First-principles data

Compound & Space group & Case & Theory & Mean atomic volume [Å³ per atom] & experiment \\
\hline
monoclinic zirconium oxide & P2$_{1}$/c, #14 & under 6 GPa pressure & rigid-ion Morse (force field) & 11.4 & ZrO2 (P21/c) at ambient pressure: volume 11.88 Å³/atom (diffraction) \\
NaZnAs & P4/nmm, #129 & - & PET-OMAD-S (machine-learned potential) & 20.0 & - \\
NbZn$_{2}$ & Fd-3m, #227 & - & PBEsol & 14.4 & NbZn2 (P63/mmc): volume 15.02 Å³/atom (diffraction) \\
GaBAs2 & I-42d & - & LDA & 17.2 & - \\
wurtzite GaN & P63mc & - & PBEsol+D3 & 11.7 & volume 11.52 Å³/atom (diffraction) \\
NaCl-type potassium bromide & - & - & PBE & 37.7 & volume 35.94 Å³/atom (diffraction) \\
c-silicon & - & under 6 GPa pressure & PBEsol & 18.9 & Si (Fd-3m) at ambient pressure: volume 20.02 Å³/atom (diffraction) \\
VWCO & R3m, #160 & - & RPBE & 11.0 & - \\
kotulskite (palladium monotelluride) & P6$_{3}$/mmc, #194 & uniaxial strain ε = -3.6% along [0001] & r²SCAN & 21.4 & unstrained PdTe (P63/mmc): volume 21.17 Å³/atom (diffraction) \\
Ti$_{2}$CSn MAX phase & - & - & r²SCAN & 14.9 & - \\
ZnHgTe2 & P-4m2 & - & PBE & 33.0 & - \\
chalcopyrite silver aluminium telluride & - & - & PBE+D3(BJ) & 30.6 & volume 29.31 Å³/atom (diffraction) \\
diamond (carbon) & - & under 16 GPa pressure & LCBOP (force field) & 5.5 & C (Fd-3m) at ambient pressure: volume 5.67 Å³/atom (313 K, diffraction) \\
B2AsSb & R3m & at 2 GPa & PET-OMat-S (machine-learned potential) & 15.9 & - \\
In$_{4}$P$_{3}$As & R3m, #160 & - & PBEsol & 26.1 & - \\
orthorhombic iridium monosilicide & - & - & r²SCAN & 14.2 & volume 13.99 Å³/atom (diffraction) \\
fluorite-type ScH2 & Fm-3m & - & PBE & 9.0 & volume 9.12 Å³/atom (diffraction) \\
Mg2Zn & Fm-3m & - & LDA & 20.9 & - \\
rocksalt barium monoxide & - & under 1.5 GPa pressure & PBEsol & 20.3 & - \\
Li2PtAl & F-43m & - & LDA & 13.1 & volume 13.47 Å³/atom (diffraction) \\
alpha-tantalum hemicarbide & P-3m1, #164 & - & r²SCAN & 13.8 & volume 13.77 Å³/atom (293 K, diffraction) \\
beta-potassium bismuth sulfide & - & - & PBEsol & 26.6 & volume 27.18 Å³/atom (293 K, diffraction) \\
bcc sodium & - & relaxed from I-43d & PBE & 37.8 & volume 39.49 Å³/atom (293 K, diffraction) \\
antifluorite sodium selenide & Fm-3m, #225 & - & vdW-DF & 27.9 & volume 26.31 Å³/atom (diffraction) \\
LiBGeS$_{4}$ & I-4, #82 & - & PBEsol & 18.7 & - \\
RhCu & P3m1 & - & LDA & 12.3 & - \\
RuWMo2 & Fm-3m & - & PET-MAD-S 1.6 (machine-learned potential) & 15.3 & - \\
Al$_{4}$PAs$_{3}$ & I-42m, #121 & - & PBE & 22.9 & - \\
TlMgBi & P4/nmm, #129 & - & MS2 & 29.3 & - \\
CdCl2-type cadmium(II) bromide & - & - & PBE+D3(BJ) & 29.0 & - \\
moissanite-6H (silicon carbide) & - & relaxed from P63mc & MEAM (force field) & 10.4 & volume 10.36 Å³/atom (6-layer polytype, diffraction) \\
AlB2-type scandium diboride & - & - & PBEsol & 9.8 & volume 10.08 Å³/atom (diffraction) \\